Calculated properties

[mBEEF] Pb2FeTaO6 (Pmm2), +2% uniaxial strain along [001] (remark: not the ground state): calculated E_g = 0.43 eV
[PBEsol+DMFT] tetragonal Cu3Ti2 (P4/nmm, #129): calculated E_g = 0.00 eV
[hybrid DFT (HSE06)] tetragonal Cu2GaS4V (I-4, #82): calculated E_g = 1.98 eV
[GW (G0W0 from r2SCAN)] orthorhombic MgO4Sn3 (Amm2, #38): calculated E_g = 1.68 eV
[hybrid DFT (HSE06)] Al2Ga3N3As2 (C2), +3% biaxial strain in the (001) plane, other dimensions held: calculated E_g = 1.69 eV
[AM05] Zr6SiAs2 (P-62m): calculated E_g = 0.00 eV
[DFT (LDA)] monoclinic C8H7Cl4N2O2 (P2_1/m, #11), pressure: 1.5 GPa: calculated E_g = 0.00 eV
[LDA+SOC] rhombohedral In2S3 (R-3m, #166): calculated E_g = 0.47 eV; vs experiment: In2S3 (beta, tetragonal, I41/amd): band gap = 2.0 eV (single crystal, optical absorption)
[TM] trigonal Pt3S3Se7Zr2 (P3m1, #156): calculated E_g = 0.00 eV
[GW (G0W0 from PBE)] LiTaO3 (R-3c), +2.25% shear strain between [0001] and [1-100]: calculated E_g = 4.62 eV; vs experiment: unstrained LiTaO3 (R3c): band gap = 4.7 eV
[hybrid DFT (HSE06)] 1T-HfS2 (P-3m1, #164): calculated E_g = 1.84 eV; vs experiment: band gap = 1.96 eV (1T octahedral layered)
[hybrid DFT (HSE06)] monoclinic Ge4SeTe3 (Pm, #6), pressure: 2 GPa: calculated E_g = 0.51 eV
[BEEF-vdW] orthorhombic Ca2MgRu2 (Immm, #71): calculated E_g = 0.00 eV
[hybrid DFT (HSE06)] orthorhombic Hf3O8Zr (Amm2, #38), biaxially strained by +3% in the (001) plane, cell otherwise fixed: calculated E_g = 5.57 eV
[HSE06+D3] C8O4Te2 (Pnnm), +3% biaxial strain in the (001) plane: calculated E_g = 1.74 eV
[DD-r2SCANH] SrCaZr3O8 (Cm): calculated E_g = 6.83 eV
[hybrid DFT (HSE06)] URuB4 (Cmmm), +3% uniaxial strain along [001]: calculated E_g = 0.00 eV
[DFT (r2SCAN)] tetragonal Be4CdS2Se3 (I-4m2, #119): calculated E_g = 2.59 eV
[DD-PBE0] orthorhombic Al2O5Ti (Pnnm, #58), pressure: 20 GPa: calculated E_g = 6.80 eV
[r2SCAN+D3(BJ)-ATM] monoclinic C5H5BO4 (P2_1/c, #14): calculated E_g = 2.75 eV
[DFT (LDA)] rhombohedral Cr3MoNb2 (R-3m, #166): calculated E_g = 0.00 eV
[DFT (r2SCAN)] rhombohedral CeGa (R-3m, #166): calculated E_g = 0.00 eV
[hybrid DFT (HSE06)] orthorhombic S3Sr (Aea2, #41), (001) biaxial strain, ε = -1.2%: calculated E_g = 2.22 eV
[hybrid DFT (HSE06)] orthorhombic AlIn2Sb3 (Imm2, #44), -1% axial strain in the [100] direction: calculated E_g = 0.00 eV
[hybrid DFT (HSE06)] orthorhombic Al4CO4 (Cmc2_1, #36), (001) biaxial strain, ε = +1%: calculated E_g = 5.19 eV
[DD-r2SCANH] Ga4B3As7 (R3): calculated E_g = 1.77 eV
[DFT-PBEsol] rhombohedral N5TiV2Zr2 (R3m, #160), -0.75% axial strain in the [0001] direction: calculated E_g = 0.00 eV
[DFT (r2SCAN)] hexagonal Hf6Sb2V (P-62m, #189), +1.8% shear, axes [1-100] and [0001]: calculated E_g = 0.00 eV
[DFT (r2SCAN)] Hf2MoWO10 (Pm), +1% biaxial strain in the (001) plane, other dimensions held: calculated E_g = 1.22 eV
[hybrid DFT (HSE06)] Mg3HgZnS5 (R3m), +1% biaxial strain in the (11-20) plane: calculated E_g = 2.18 eV
[DFT (r2SCAN)] cubic CrO6Pb2W (Fm-3m, #225), +0.8% axial strain in the [110] direction: calculated E_g = 0.00 eV
[DFT-PBEsol] La4Al2O (I4/mmm): calculated E_g = 0.00 eV